Formula & Symmetry & System & Theory & Result & experiment \\
\hline
ZrO2 & P42/nmc & +1.2% biaxial strain in the (001) plane & SevenNet-l3i5 (machine-learned potential) & cell volume per atom 12.0 A^3/atom & unstrained ZrO2 (P42/nmc): volume 11.16 Å³/atom (diffraction) \\
stannite Cu$_{2}$CdSnSe$_{4}$ & I$\bar{4}$2m, tetragonal & -0.8% (001) biaxial strain & GGA-PBEsol & E$_{strain}$ 0.600 meV atom⁻¹; average in-plane stress (tensile positive) -0.507 GPa & - \\
NiZnGa$_{4}$ & C2/m, monoclinic & -1.5% (001) biaxial strain & GGA-PBEsol & average DOS within approximately ±0.2 eV of the Fermi level 0.316 states/eV per atom; average in-plane stress (tensile positive) -2.343 GPa & - \\
HfSn$_{2}$GeO$_{8}$ & Cmm2, orthorhombic & - & MACE-MPA-0 (machine-learned potential) & cell volume per atom 11.8 A^3/atom & - \\